Computed values

Boltzmann equation in the hybrid HSE06 gives LiMg2AlSe4 (space group I-42m) (temperature: 300) a mean lattice thermal conductivity in HSE06 at 300 K of 11.2 W/(m K), a lattice thermal conductivity in its worst direction at 300 K by the Boltzmann equation in HSE06 of 10.27 W/(m K), a ratio of the best direction's lattice thermal conductivity to the worst's at 300 K by the Boltzmann equation in HSE06 of 1.28, a mean width of the phonons, as a share of their frequency, at 300 K by the Boltzmann equation in HSE06 of 0.95 % and a share of the lattice thermal conductivity that is tunnelling between modes at 300 K by the Boltzmann equation in HSE06 of 0.85 %.
DFT-r2SCAN gives GdBiCr₂O₆ (space group Pmc2₁) (remark: the magnetic order is undecided) a largest atomic moment of 6.86 μB, a magnetisation of 0.00 T and a lead of parallel spins over the best other order of -32 meV per magnetic atom.
r2SCAN0 gives SrPrIO₆ (space group P-31c) an electronic permittivity of 3.02, a lowest optical vibration at Γ of -70 cm⁻¹ and a highest vibration at Γ, with the longitudinal shift of 781 cm⁻¹.
DFT-r2SCAN gives a (11-1)-oriented ordered Hf₀.₅Ti₀.₅O₂ surface (space group P2/c) a surface energy of 1.19 J/m2.
r2SCAN+rVV10 gives Ca₂CdBi₂ (space group Pnma) a lattice thermal conductivity in its best direction at 300 K by the Boltzmann equation in r2SCAN of 0.99 W/(m K).
DFT-r2SCAN gives YAu (space group Cmcm) a volume of 23.8 Å³/atom. Experimentally, YAu (Pm-3m) has a volume of 22.54 Å³/atom (diffraction).
r2SCAN+rVV10 gives corundum-type diindium trisulfide a bulk modulus of 86 GPa. As measured, In2S3 (I41/amd) has a bulk modulus of 57 GPa (powder, 300 K, synchrotron X-ray diffraction in a diamond anvil cell).
DFT-r2SCAN predicts that MgGa₁₁Nb₃O₂₄ (space group Cm) has an energy of formation of -2.31 eV/atom.
r2SCAN+rVV10 gives TlSnO₃ (space group Pm-3m) an energy of formation of -1.24 eV/atom.
DFT-HSE06 predicts that InGa₂N₃ (space group Cmc2₁) has a calculated band gap of 2.19 eV.
DFT-r2SCAN predicts that the (0001) surface of FeCoSi2 (space group R3) has a surface energy of 2.24 J/m2.
DFT-HSE06 gives LaBiO₂Se (space group Cmcm) a calculated band gap of 2.71 eV.
DFT-HSE06 predicts that BeZr6Cl12 (space group R-3) has a calculated least direct gap of 1.80 eV.
DFT-PBEsol predicts that Ta₄ReSi₃ (space group I4/mcm) has a density of 13.64 g/cm³, an energy above competing phases of 22 meV/atom and a states at Fermi level of 0.55 per eV per atom.
r2SCAN+rVV10 gives a (001)-oriented BaAu₂Ga₂ surface (space group I4/mmm) a surface energy of 0.97 J/m2.
r2SCAN+D4 predicts that a (11-20)-oriented α-zirconium surface (space group P6₃/mmc) has a surface energy of 1.83 J/m2. Experiment gives Zr (α (hcp), P63/mmc) a mean surface energy of 1.9 J/m².
DFT-r2SCAN gives pyrite platinum dinitride a lattice thermal conductivity along a at 300 K by the Boltzmann equation in r2SCAN of 275.94 W/(m K), a lattice thermal conductivity along b at 300 K by the Boltzmann equation in r2SCAN of 275.94 W/(m K), a lattice thermal conductivity along c at 300 K by the Boltzmann equation in r2SCAN of 275.94 W/(m K), a free path beyond which half of the heat is carried at 300 K by the Boltzmann equation in r2SCAN of 629.0 nm, a mean lattice thermal conductivity with one isotope of each element at 300 K by the Boltzmann equation in r2SCAN of 300.54 W/(m K) and a share of the heat-carrying phonons' scattering that is by four-phonon collisions at 300 K by the Boltzmann equation in r2SCAN of 2.2 %.
DD-r2SCANH with spin-orbit coupling predicts that alpha-strontium carbodiimide has a calculated band gap of 6.32 eV.
DFT-r2SCAN predicts that Hf₂Ta₂O₉ (space group C2/c) has a density of 8.97 g/cm³, an energy above competing phases of 19 meV/atom and a cohesive energy of 7.57 eV/atom.
DFT-HSE06 predicts that ScNb₃O₆ (space group P6₃22) has a calculated least direct gap of 2.05 eV.
DFT-r2SCAN predicts that LiGaN (space group P-3m1) has a volume of 10.6 Å³/atom.
DFT-PBEsol gives a (100)-oriented Ti₃Cu surface (space group Pm-3n) a surface energy of 2.29 J/m2.
DFT-r2SCAN predicts that Sc₆GeSe₅ (space group C2/m) has a phonon-limited resistivity at 300 K along the best direction in r2SCAN of 27.55 μΩ cm.
DFT-r2SCAN predicts that Pb7Ti4Sn3O21 (space group R3) has a net moment of 0.00 μB/atom.